First-principles data

orthorhombic ordered LiInSnSb1.5As0.5 in Fmm2, orthorhombic, keeping the Li2Ag2Sn2Sb3As lattice by PBE -> mean distance to the nearest neighbour 2.744 Å, mean distance from the In site to its 6 nearest neighbours 2.994 Å
MoSSe, freestanding sheet, in-plane strain: +1.5%, biaxial by GFN1-xTB (tight binding) -> energy relative to the unstrained cell 4.394 meV/atom, mean in-plane stress, positive in tension 1.437 N/m
rhombohedral SnCd4SeTe4 in R3m, rhombohedral by rev-vdW-DF2 -> density of states within about 0.2 eV of the Fermi level 0.228 states/eV per atom
hexagonal Ti6SnSb in P-6m2, hexagonal, at a pressure of 7.5 GPa by r2SCAN -> lattice constant a 5.771 Å, lattice constant c 4.666 Å, density 6.510 g/cm³, mean distance to the nearest neighbour 2.850 Å, mean distance from the Sn site to its 12 nearest neighbours 2.886 Å
ZrSeTe, freestanding sheet by PBEsol -> density of states within about 0.2 eV of the Fermi level 0.270 states/eV per atom
rhombohedral GaF3 in R-3c, rhombohedral by PBE -> calculated band gap 4.90 eV [experimental value: band gap 9.8 eV]
HfSiC2 in P3m1 by PET-OMat-S (machine-learned potential) (remark: without LO-TO splitting) -> highest zone-center phonon 821 cm-1
cubic SrHg in Pm-3m, cubic by PBEsol -> volume 30.2 Å³/atom [experimental value: volume 30.93 Å³/atom (diffraction)]